{"compound": "melilite Sr2CoGe2O7", "system": "Sb on the Co site, substituted fraction x = 1/4", "method": "HSE06", "remark": "doubtful: the moment doesn't fit the electron count, so bands are partly filled on this k-mesh", "theoretical maximum gap around the Fermi energy [eV]": 3.635, "theoretical electronic gap between occupied and empty levels [eV]": 0.000, "net spin magnetisation per cell [Bohr magnetons]": 8.496, "largest local spin magnetic moment μ_spin [Bohr magnetons]": 2.690}
{"compound": "NbMn2S6", "space_group": "C2/m", "method": "r2SCAN+D3(BJ)", "net spin moment [Bohr magnetons per atom]": 0.6}
{"compound": "cubic Zr4AsN3", "space_group": "Pm-3m, No. 221", "method": "PET-OMAD-S (machine-learned potential)", "θ_D from the mean sound velocity [K]": 522.2}
{"compound": "hexagonal MgYAu2", "space_group": "P6_3/mmc, No. 194", "system": "Pb on the Mg site, substituted fraction x = 1/8", "method": "LDA", "remark": "doubtful: it includes the strain energy of another functional's geometry", "substitutional energy [eV]": 0.9}
{"compound": "tetragonal RbCoF3", "space_group": "P4/mmm, No. 123", "system": "Cu on the Co site, substituted fraction x = 1/6", "method": "r²SCAN", "remark": "doubtful: the cells may be in different spin or electronic states, so their differences needn't come from the stated change", "DOS near E_F (about ±0.4 eV) [states/eV per atom]": 0.413}
{"compound": "tetragonal ZrS", "space_group": "P4/nmm, No. 129", "system": "Hf on the Zr site, substituted fraction x = 1/16", "method": "OFR2", "DOS near E_F (about ±0.4 eV) [states/eV per atom]": 0.601}
{"compound": "orthorhombic ordered CdSe0.5Te0.5", "space_group": "Pmn2_1, No. 31", "system": "(100) surface, 8.9 Å thick layer", "method": "LDA", "EA [eV]": 4.5}
{"compound": "monoclinic RuP4", "system": "(010) surface, 9.3 Å thick layer", "method": "r²SCAN", "ionization potential [eV]": 5.3}
{"compound": "trigonal ordered ZnS0.25Se0.75", "space_group": "P3m1, No. 156", "system": "(11-20) surface, 7.9 Å thick layer", "method": "PBEsol+D3(BJ)", "remark": "doubtful: it includes the strain energy of another functional's geometry", "surface formation energy [J/m²]": 0.7}
{"compound": "monoclinic Mg2C3", "space_group": "C2/m, No. 12", "system": "Au on the Mg site, substituted fraction x = 1/16", "method": "BEEF-vdW", "substitutional energy [eV]": 3.2}
{"compound": "B-Nb2O5", "space_group": "C2/c, No. 15", "system": "Zn on the Nb site, substituted fraction x = 1/8", "method": "r2SCAN+D3(BJ)-ATM", "net spin magnetisation per cell [Bohr magnetons]": 3, "largest local spin magnetic moment μ_spin [Bohr magnetons]": 1.218}
{"compound": "cubic TiNbVIr", "space_group": "F-43m, No. 216", "system": "(110) surface, 10.9 Å thick layer", "method": "HSE12s", "work function φ [eV]": 4.5}
{"compound": "trirutile Li2GeF6", "system": "(001) surface, 8.8 Å thick layer", "method": "GW (G₀W₀@r2SCAN)", "remark": "doubtful", "theoretical band gap [eV]": 11.5}
{"compound": "cubic TiNi7", "space_group": "Fm-3m, No. 225", "system": "Mn on the Ti site, substituted fraction x = 1/4", "method": "r2SCAN+rVV10", "DOS near E_F (about ±0.4 eV) [states/eV per atom]": 0.969, "near-E_F spin polarization [%]": -62.28, "net spin magnetisation per cell [Bohr magnetons]": 17.6, "largest local spin magnetic moment μ_spin [Bohr magnetons]": 3.730}
{"compound": "Cu2GeS3", "space_group": "Cm", "method": "HSE06", "remark": "doubtful", "theoretical band gap [eV]": 0.7, "experiment": "Cu2GeS3 (Cc): band gap 1.59 eV (exciton photoluminescence)"}
{"compound": "tetragonal NpAsS", "space_group": "P4/nmm, No. 129", "system": "neutral S-on-As antisite, supercell of 24 atoms", "method": "PBEsol", "avg. 1NN radial relaxation around the defect (+ outward, − inward) [Å]": -0.001, "largest atomic shift in the host crystal [Å]": 0.045}
{"compound": "TiZn3", "system": "(0001) film, about 8 Å thick, with Ag for the outermost Zn", "method": "PBEsol", "DOS near E_F (about ±0.2 eV) [states/eV per atom]": 0.793}
{"compound": "trigonal Hf3Co2NiSi3", "space_group": "P3m1, No. 156", "method": "PBEsol", "remark": "without LO-TO splitting", "maximum zone-center phonon frequency (no LO-TO splitting) [cm-1]": 351}
{"compound": "monoclinic Nb11Mo", "space_group": "C2/m, No. 12", "system": "neutral Nb-site vacancy (site 4 of 5), supercell of 36 atoms", "method": "r²SCAN", "largest atomic shift in the host crystal [Å]": 0.234}
{"compound": "monoclinic ordered Mg0.5Cd0.25Zn0.25S", "space_group": "Cm, No. 8", "system": "(010) surface, 4.0 Å thick layer", "method": "HSE06", "ionization potential [eV]": 7.2}
{"compound": "Pd13Cu3", "space_group": "Amm2", "system": "Pt substituting for Pd (site 3 of 7), 1 in 26", "method": "N12", "DOS near E_F (about ±0.4 eV) [states/eV per atom]": 1.425}
{"compound": "orthorhombic Mg2MnSe3", "space_group": "Imm2, No. 44", "system": "(100) surface, 8.4 Å thick layer", "method": "r²SCAN", "remark": "not the ground state", "net spin moment [Bohr magnetons per atom]": 0.8}
{"compound": "rhombohedral K3TiCl6", "space_group": "R-3, No. 148", "method": "PET-OMat-S (machine-learned potential)", "atomic volume [Å³ per atom]": 31}
{"compound": "triclinic ordered ZnSn0.5Si0.5As2", "space_group": "P1, No. 1", "method": "AM05", "remark": "doubtful: it includes the strain energy of another functional's geometry", "formation energy [eV atom⁻¹]": -0.1}
{"compound": "hexagonal La4NS3Cl3", "space_group": "P6_3mc, No. 186", "system": "Si on the N site, substituted fraction x = 1/4", "method": "PBEsol", "net spin magnetisation per cell [Bohr magnetons]": 1, "largest local spin magnetic moment μ_spin [Bohr magnetons]": 0.341}
{"compound": "VSn2", "system": "(0001)-cut slab, ≈7 Å thick, Sn → Pb substitution at the outermost Sn sites", "method": "HSE12s", "theoretical band gap [eV]": 0.0}
{"compound": "15R-SiC", "system": "W on the Si site (site 4 of 5), substituted fraction x = 1/35", "method": "PBEsol", "net spin magnetisation per cell [Bohr magnetons]": 2, "largest local spin magnetic moment μ_spin [Bohr magnetons]": 0.767}
{"compound": "K2CdSbH", "space_group": "P21/m", "system": "(100) surface, 21.2 Å film", "method": "LAK", "EA [eV]": 1.0}
{"compound": "cubic TiMnFePt", "space_group": "F-43m, No. 216", "system": "(110) surface, 8.5 Å thick layer", "method": "PBEsol", "remark": "doubtful", "work function φ [eV]": 4.6}
{"compound": "trigonal Ta4Nb4CN3", "space_group": "P3m1, No. 156", "method": "HISS", "DOS near E_F (about ±0.4 eV) [states/eV per atom]": 0.334}
{"compound": "orthorhombic Ba2CdBi2", "space_group": "Cmc2_1, No. 36", "system": "(100) surface, 10.0 Å thick layer", "method": "HSEsol", "ionization potential [eV]": 3.8}
{"compound": "trigonal RhCu2Al3", "space_group": "P-3m1, No. 164", "system": "(11-20) surface, 8.4 Å thick layer", "method": "r²SCAN", "work function φ [eV]": 4.7}